Benchmark for trirutile LiNbWO6

Lattice constant a
- lab: 4.682 Å (diffraction)
- calculated, PBEsol: 4.685 Å
- calculated, HSE06: 4.677 Å
- calculated, r²SCAN: 4.688 Å

Lattice constant c
- lab: 9.275 Å (diffraction)
- calculated, PBEsol: 9.264 Å
- calculated, HSE06: 9.291 Å
- calculated, r²SCAN: 9.264 Å

Volume
- lab: 11.29 Å³/atom (diffraction)
- calculated, r²SCAN: 11.3 Å³/atom
- calculated, MACE-MPA-0 (machine-learned potential): 12.02 Å³/atom
- calculated, HSE06: 11.29 Å³/atom
- calculated, r²SCAN+D4: 11.21 Å³/atom
- calculated, r²SCANh: 11.21 Å³/atom
- calculated, PBEsol: 11.3 Å³/atom
- calculated, PBE: 11.65 Å³/atom
- calculated, PET-OMAD-S (machine-learned potential): 11.33 Å³/atom